Simulation summary

compound	symmetry	system	method	remark	result	experimental value
antifluorite dilithium telluride	Fm3̄m, cubic	-	DFT-PBE	-	volume 23.7 Å³/atom	volume 22.93 Å³/atom (diffraction)
ordered Ga₀.₇₅Al₀.₂₅As	P3m1, trigonal	at 3 gigapascals	HSEsol	-	theoretical band gap 1.40 eV	Ga0.75Al0.25As (alloy, F-43m): band gap 1.81 eV (film, 300 K, direct, reflectivity)
GaAl6Sb7	R3m	-	DFT-PBE	-	mean electron mass 0.07 m_e	-
Al5P2As3	R3m	-	DFT (r2SCAN)	without LO-TO splitting	top optical phonon 461 cm-1	-
arsenous iodide	-	2D form	LAK	-	theoretical smallest direct gap 2.549 eV	-
SnMgO₂	-	2D form, uniaxial Δa/a_0 = +3%, with a the shortest lattice vector	DFT (r2SCAN)	-	energy relative to the unstrained cell 3.714 meV/atom; uniaxial stress, positive in tension 1.087 N/m	-
GaB2N2P	P3m1	-	DFT (LDA)	-	volume 9.5 Å³/atom	-
HfTi3N2	Pmn21	-1.2% biaxial strain in the (001) plane	DFT (r2SCAN)	-	volume 12.9 Å³/atom	-
Pb₂MgMoO₆	I4/m, tetragonal	-	DFT-PBE	-	density 8.099 g/cm³; mean distance to the nearest neighbour 2.094 Å; lattice constant a 5.646 Å; lattice constant c 8.113 Å; mean distance from the Pb site to its 12 nearest neighbours 2.846 Å	-
β-trisilicon tetranitride	-	-0.5% axial strain in the [0001] direction	DFT-PBEsol	-	theoretical band gap 4.25 eV	unstrained Si3N4 (amorphous): band gap 5.0 eV (approximate value)
copper(II) sulphide	P6₃mc, hexagonal	-	DFT (LDA)	-	volume 16.4 Å³/atom	CuS (P63/mmc): volume 17.04 Å³/atom (diffraction)
MgSnZn₂O₄	P4̄2m, tetragonal	ε = +1.6% along [001], all other strain components zero	MACE-MPA-0+D3(BJ) (machine-learned potential)	-	energy relative to the unstrained cell 1.199 meV/atom; uniaxial stress, positive in tension 1.735 GPa	-
NdLaSe₆	-	2D form, fixed NdLaTe₆ cell	hybrid DFT (HSE06)	-	theoretical band gap 0.00 eV	-
PtNi₄	C2/m, monoclinic	magnetic moments reversed on every other (010) plane	DFT-PBEsol	-	largest spin moment on one atom 0.000 μB; energy relative to the ferromagnetic start 45.04 meV per Ni atom	-
ZnPtAgGa	F4̄3m, cubic	-	rev-vdW-DF2	-	volume 15.6 Å³/atom	-
ScInO₃	R32, rhombohedral	-	MACE-MPA-0 (machine-learned potential)	-	bulk modulus 160 GPa	-
β-quartz silicon(IV) oxide	-	-	Vashishta (force field)	-	volume 13.3 Å³/atom	volume 13.23 Å³/atom (diffraction)
Sr₂PbNbO₆	P4mm, tetragonal	-	DFT-PBEsol	doubtful: it includes the strain energy of another functional's geometry	energy of formation -2.39 eV/atom	-
hafnium(IV) sulfide	Fm3̄m, cubic	-	DFT (r2SCAN)	-	theoretical band gap 0.00 eV	HfS2 (CdI2-type layered hexagonal, P-3m1): band gap 2.01 eV (single crystal, 300 K, optical absorption)
B2 CoTi	-	-	WC+SOC	-	density of states within about 0.2 eV of the Fermi level 1.056 states/eV per atom; mean Fermi velocity 3.183 10⁵ m/s; largest spin moment on one atom 0.813 μB	-
AuInSn₂	P4mm, tetragonal	(001)-plane biaxial strain: +0.5%	DFT-PBEsol	-	mean in-plane stress, positive in tension 0.324 GPa	-
Zn₃Sb₂P₄	P4̄3m, cubic	-	rVV10	doubtful: it includes the strain energy of another functional's geometry	energy of formation 0.20 eV/atom	-
FePtNi2	P-6m2	-1.2% uniaxial strain along [1-100]	DFT-PBE	-	density of states within about 0.2 eV of the Fermi level 1.043 states/eV per atom; mean Fermi velocity 3.020 10⁵ m/s; spin polarisation near the Fermi level -64.68 %; largest spin moment on one atom 2.714 μB; energy relative to the unstrained cell 1.782 meV/atom; uniaxial stress, positive in tension -3.486 GPa	-
vanadium(IV) sulfide	-	2D form	DFT-PBE	-	density of states within about 0.2 eV of the Fermi level 0.415 states/eV per atom; spin polarisation near the Fermi level -10.32 %; largest spin moment on one atom 0.763 μB	-
tetragonal rutile vanadium(IV) oxide	-	-	rev-vdW-DF2	-	density of states within about 0.2 eV of the Fermi level 0.519 states/eV per atom; spin polarisation near the Fermi level 89.47 %; largest spin moment on one atom 1.026 μB	-
Al₇P₃As₄	C2, monoclinic	+2% equibiaxial strain in (001), other strain components zero	DFT-PBE	-	mean electron mass 0.34 m_e	-
Co₅Ni	P2/m, monoclinic	-	DFT-PBEsol	-	net moment 1.46 μB/atom	-
Sn₂CSi	P2₁/m, monoclinic	-	DFT (r2SCAN)	-	theoretical band gap 0.00 eV	-
ordered Mg₀.₅Zn₀.₅O	P3̄m1, trigonal	-	DFT (r2SCAN)	-	theoretical smallest direct gap 2.627 eV	Mg0.5Zn0.5O (alloy, P63mc): band gap 4.5 eV (film)
Rb₂LiInCl₆	P4/mmm, tetragonal	fixed Cs₂LiInCl₆ cell	PET-OMat-S (machine-learned potential)	-	bulk modulus 11 GPa	-
hexagonal WC	P-6m2	-4.5% biaxial strain in the (0001) plane, other dimensions held	DFT-PBE	-	density of states within about 0.2 eV of the Fermi level 0.126 states/eV per atom; energy relative to the unstrained cell 140.3 meV/atom; mean in-plane stress, positive in tension -52.78 GPa	-
Ni₃Fe	I4/mmm, tetragonal	(001)-plane biaxial strain: +2.4%	CHGNet 0.3.0 (machine-learned potential)	-	energy relative to the unstrained cell 3.308 meV/atom; mean in-plane stress, positive in tension 2.041 GPa	-